- MgSc2GeO6 [P-3m1], +1.6% biaxial strain in the (0001) plane: HSE06 calculated smallest direct gap 0.622 eV
- W2Mo4Co3Ru [Amm2]: r²SCAN (remark: doubtful: two programs disagree under PBEsol) magnetization M 0.48 μB/atom
- tiemannite (HgSe), +1% isotropic strain within the (110) plane: PET-OMat-S (machine-learned potential) volume 31.2 A^3/atom [measured: unstrained HgSe (F-43m): volume = 27.98 Å³/atom (diffraction)]
- InCdTi10 [C2/m, No. 12], uniaxial strain ε = -1% along [100]: r²SCAN lowest zone-center optical phonon frequency (negative if imaginary) 75.43 cm⁻¹
- SnZrO4 [P21/c, No. 14]: DSH calculated energy band gap 5.33 eV
- K2NiF4-type Ca2SiO4, +2% isotropic strain within the (100) plane: r2SCAN+D4 E_strain 8.631 meV atom⁻¹, avg. in-plane stress (+ = tension) 6.354 GPa
- In2La3 [I4/mmm, No. 139]: r²SCAN (remark: doubtful: it relaxed to a cell whose proportions differ from the given one's by over 8%) unscreened plasma energy averaged over polarisation directions 3.707 eV, intraband plasma frequency ωp (E ∥ ab) 4.161 eV, ħω_p,c 2.568 eV, ρ0λ averaged over transport directions 14.56 10⁻¹⁶ Ω m², basal-plane ρλ 11.42 10⁻¹⁶ Ω m², ρ × λ parallel to the c axis 32.32 10⁻¹⁶ Ω m²
- AlW4B [I422, No. 97]: HSE06 electronic density of states near the Fermi level (within about 0.4 eV) 0.410 states/eV per atom, frequency of the highest optical mode at Γ in the computed cell 528.3 cm⁻¹, E_mix (ref. W2B and W2Al, both I4/mcm) 103.9 meV atom⁻¹
- ZnMoB4 [Immm, No. 71]: PET-OMat-S (machine-learned potential) (remark: without LO-TO splitting) top zone-centre optical mode 933 cm⁻¹
- Ga2TeS [P63mc, No. 186], P = 4 GPa: LDA volume 22.6 A^3/atom
- TiSiO4 [I-4, No. 82]: PBE0 calculated energy band gap 6.69 eV
- MnFe2Ni [I4/mmm]: r2SCAN-L (remark: doubtful: it includes the strain energy of another functional's geometry) formation energy 0.12 eV per atom
- Zr2HfN [C2, No. 5], uniaxial strain ε = -0.5% along [100]: MACE-MPA-0 (machine-learned potential) lowest zone-center optical phonon frequency (negative if imaginary) 76.85 cm⁻¹
- ScSb2InO6 [R3, No. 146]: GGA-PBEsol second-order elastic constant C33 60.01 GPa, second-order elastic constant C44 21.41 GPa, frequency of the highest optical mode at Γ in the computed cell 685.4 cm⁻¹, isotropic Poisson ratio (VRH) 0.221, speed of sound (longitudinal, polycrystalline) 3.815 km s⁻¹, S-wave velocity of the polycrystalline material 2.282 km s⁻¹
- Cr2LaSi2C [P4/mmm, No. 123], uniaxial strain ε = -0.5% along [001]: r²SCAN mean lateral strain ε_lat 0.078 %
- AgLi3Ba4Sb4 [Imm2, No. 44]: r2SCAN+rVV10 calculated smallest direct gap 1.071 eV